Calculated properties

| Formula | Space group | System | Method | Mean atomic volume [Å³ per atom] | experimental value |
|---|---|---|---|---|---|
| Cr-Mn-Ga-Sn compound Cr₃MnGaSn | P4mm | - | PET-OMat-S (machine-learned potential) | 13.3 | - |
| ordered Sn₀.₅Ge₀.₅O₂ | P2₁/c | (100) biaxial strain, ε = -0.75% | PET-OMat-S (machine-learned potential) | 11.0 | - |
| MgGeO2 | Amm2 | at 15 GPa | DFT (PBEsol) | 10.2 | - |
| InGa4AlP6 | P3m1 | - | DFT (PBE) | 21.7 | - |
| Hg₃S₂Se | P3m1 | - | PW91 | 28.3 | - |
| CsW₃O₉ (cesium tungsten oxide) | P6/mmm | -1% axial strain in the [0001] direction | DFT (PBEsol) | 13.9 | - |
| ScInGa₂O₆ (scandium indium gallium oxide) | P3m1 | (0001) biaxial strain, ε = +0.5% | DFT (PBEsol) | 11.6 | - |
| α-AuO₂F₆ | - | at a pressure of 3 GPa | r2SCAN+D3(BJ) | 11.5 | AuO2F6 (P-1) at ambient pressure: volume 13.27 Å³/atom (diffraction) |
| ZrSi₃C₂Ge₂ | Cmm2 | at a pressure of 5 GPa | DFT (r2SCAN) | 15.2 | - |
| Cu4S2SeTe | R3m | - | PET-OMAD-S (machine-learned potential) | 19.1 | - |
| Bi2RuFeO6 | R3 | - | PET-OMat-S (machine-learned potential) | 13.2 | - |
| Ta-Co compound Ta₂Co | I4/mcm | - | DFT (PBEsol) | 15.1 | volume 15.49 Å³/atom (diffraction) |
| hcp Li | P6₃/mmc | - | DFT (PBE) | 20.1 | volume 21.34 Å³/atom (78 K, diffraction) |
| WSiC₂ | R3m | - | optB88-vdW | 11.8 | - |
| Ni2InGe | Fm-3m | - | MACE-MPA-0 (machine-learned potential) | 14.5 | - |
| KNbSe₂ (potassium niobium selenide) | P6₃/mmc | (0001) biaxial strain, ε = -2% | PET-OMAD-S (machine-learned potential) | 21.5 | unstrained KNbSe2 (P63/mmc): volume 22.34 Å³/atom (diffraction) |
| TiHf₂NbSi₈ (titanium hafnium niobium silicide) | Pmm2 | - | DFT (PBE) | 15.5 | - |
| HfZr3Si4 | Pm | - | DFT (PBE) | 17.6 | - |
| PbSnO3 | I4/m | - | MACE-MPA-0 (machine-learned potential) | 17.8 | PbSnO3 (Fd-3m): volume 15.39 Å³/atom (diffraction) |
| CuMnO₂ (copper manganese oxide) | P4/mmm | at a pressure of 3 GPa | DFT (PBE) | 10.2 | CuMnO2 (C2/m) at ambient pressure: volume 11.38 Å³/atom (diffraction) |
| Hf₄CN₃ | Cmmm | - | DFT (PBE) | 11.8 | - |
| GeSnSSe | R3m | (0001) biaxial strain, ε = +2% | DFT (PBEsol) | 23.1 | - |
| Sn3Si3C2 | P3m1 | - | DFT (LDA) | 17.1 | - |
| Cr₂CN | P6̄m2 | (101̄0) biaxial strain, ε = -1.2% | DFT (PBEsol) | 7.8 | - |
| TaWS₂Se₂ | P6̄m2 | (0001) biaxial strain, ε = +3% | optB88-vdW | 21.6 | - |
| PbZrO₃ (lead zirconium oxide) | Amm2 | at a pressure of 1.5 GPa | DFT (PBEsol) | 14.2 | PbZrO3 (Amm2) at ambient pressure: volume 14.36 Å³/atom (diffraction) |
| Mg₄ZrSnO₈ (magnesium zirconium tin oxide) | P2/m | (001) biaxial strain, ε = +3% | DFT (PBEsol) | 11.7 | - |
| ordered Ga₀.₂₅Al₀.₇₅N | Cm | Cm ordered phase | DFT (PBEsol) | 10.7 | - |
| CsCl-type LaAg | Pm-3m | - | PET-MAD-S 1.6 (machine-learned potential) | 27.3 | volume 26.58 Å³/atom (diffraction) |
| ordered GaSe₀.₇₅S₀.₂₅ | P3m1 | - | MACE-MPA-0+D3(BJ) (machine-learned potential) | 24.2 | - |
| Hf₃SnO₈ (hafnium tin oxide) | Amm2 | - | MACE-MPA-0 (machine-learned potential) | 11.4 | - |
| TiWC | P3m1 | - | DFT (PBE) | 12.6 | - |